Simulation summary

wurtzite-stannite CdCu<sub>2</sub>SiS<sub>4</sub> (at 5 GPa) was studied in PBEsol, where its calculated E<sub>g</sub> equals 1.3 eV. In experiments on CdCu2SiS4 (orthorhombic, Pmn21) at ambient pressure, the band gap is 2.45 eV.
Within HSE06, trigonal Al<sub>2</sub>InN<sub>3</sub> (space group P-3m1) (at 9 GPa) is found to have a calculated E<sub>g</sub> of 4.1 eV.
tetragonal CoIrTiGe (space group I-4m2) (uniaxially strained by +2% along [001]) was studied in SG4, where its calculated E<sub>g</sub> equals 0.0 eV.
Within PBEsol, hexagonal Cu<sub>2</sub>AsTe (space group P-6m2) is found to have a calculated E<sub>g</sub> of 0.0 eV.
ScSbO3 (space group R3m) was studied in HSE06, where its calculated E<sub>g</sub> equals 4.7 eV.
B3 aluminium phosphide (under +4.5% shear between [110] and [001]) was studied in HSE06, where its calculated E<sub>g</sub> equals 2.1 eV. In experiments on unstrained AlP (zincblende, F-43m), the band gap is 2.45 eV (298 K, indirect).
CdHg2ZnTeS3 (space group Amm2) (+4.5% shear strain between [010] and [001]) was studied in HSE06, where its calculated E<sub>g</sub> equals 0.9 eV.
Within LDA, orthorhombic AgPdRhTa (space group Pmmm) is found to have a calculated E<sub>g</sub> of 0.0 eV.
K2PbZnF6 (space group Fm-3m) was studied in HSE06, where its calculated E<sub>g</sub> equals 5.3 eV.
Within TASK, BiSbSeTe2 (space group P2/m) is found to have a calculated E<sub>g</sub> of 0.7 eV.
rhombohedral GeBi<sub>2</sub>Te<sub>4</sub> (space group R-3m) (+1.5% strain along [1-100], no Poisson relaxation) was studied in vdW-DF3-opt1, where its calculated E<sub>g</sub> equals 0.6 eV. Experimentally, unstrained GeBi2Te4 (R-3m) has a band gap of 0.2 eV.
orthorhombic La<sub>4</sub>Se<sub>3</sub>O<sub>4</sub> (space group Amm2) was studied in OFR2, where its calculated E<sub>g</sub> equals 1.4 eV. Measurements on it find a band gap of 1.9 eV (powder, diffuse reflectance).
monoclinic Al<sub>3</sub>Sc<sub>3</sub>P<sub>2</sub>O<sub>6</sub> (space group C2/m) was studied in GW (G0W0@HSE06), where its calculated E<sub>g</sub> equals 3.0 eV.
rhombohedral AgPt<sub>4</sub> (space group R-3m) was studied in PBEsol, where its calculated E<sub>g</sub> equals 0.0 eV.
tetragonal PbTiO3 (space group P4mm) (-1.2% uniaxial strain along [100]) was studied in DSH, where its calculated E<sub>g</sub> equals 3.6 eV.
Within HSE06, tetragonal VLiN<sub>2</sub> (space group I-42d) is found to have a calculated E<sub>g</sub> of 2.3 eV.
Within AM05, monoclinic ZrHf<sub>2</sub>S<sub>6</sub> (space group Cm) (uniaxially strained by +2% along [100]) is found to have a calculated E<sub>g</sub> of 0.9 eV.
CaZn3Se4 (space group Pm) was studied in r2SCAN, where its calculated E<sub>g</sub> equals 1.8 eV.
In2TeS (space group Pmn21) (+2% uniaxial strain along [001]) was studied in HSE06, where its calculated E<sub>g</sub> equals 1.6 eV.
tetragonal ordered In<sub>0.5</sub>Ga<sub>0.5</sub> (space group P4/mmm) (using the InSn cell parameters) was studied in r2SCAN, where its calculated E<sub>g</sub> equals 0.0 eV.
Within HSE06, rhombohedral GaBiO<sub>3</sub> (space group R3c) (using the BiAlO<sub>3</sub> cell parameters) is found to have a calculated E<sub>g</sub> of 4.1 eV.
hexagonal AlHf<sub>2</sub> (space group P6<sub>3</sub>/mmc) (using the Nb<sub>2</sub>Al cell parameters) was studied in HSE06, where its calculated E<sub>g</sub> equals 0.0 eV.
Within HSE06, monoclinic InTlRb<sub>2</sub>O<sub>4</sub> (space group P2/m) is found to have a calculated E<sub>g</sub> of 2.5 eV.
Within r2SCAN+rVV10, triclinic SnCoCl<sub>5</sub>F (space group P1) (at 2 GPa) is found to have a calculated E<sub>g</sub> of 1.5 eV.
Within HSE06, tetragonal ordered Sn<sub>0.5</sub>Ge<sub>0.5</sub>S<sub>2</sub> (space group I-4) is found to have a calculated E<sub>g</sub> of 3.3 eV.
chalcopyrite BeGeAs<sub>2</sub> was studied in HISS, where its calculated E<sub>g</sub> equals 1.6 eV.
orthorhombic V<sub>2</sub>NbSi<sub>6</sub> (space group C222) was studied in PBEsol+DMFT, where its calculated E<sub>g</sub> equals 0.0 eV.
Within HSE06, hexagonal MgGeTe<sub>2</sub> (space group P6<sub>3</sub>mc) is found to have a calculated E<sub>g</sub> of 1.5 eV.
Within HSE06+D3(BJ), monoclinic AsBi<sub>3</sub>P<sub>2</sub> (space group Cm) is found to have a calculated E<sub>g</sub> of 0.3 eV.
Within HSE06, triclinic NiO<sub>2</sub>F<sub>2</sub> (space group P-1) is found to have a calculated E<sub>g</sub> of 2.2 eV.
orthorhombic Au<sub>2</sub>CuLa<sub>4</sub>Ge (space group Pmm2) was studied in PBEsol, where its calculated E<sub>g</sub> equals 0.0 eV.
Within PBEsol, tetragonal ZrY<sub>2</sub>C<sub>3</sub> (space group I4/mmm) is found to have a calculated E<sub>g</sub> of 0.0 eV.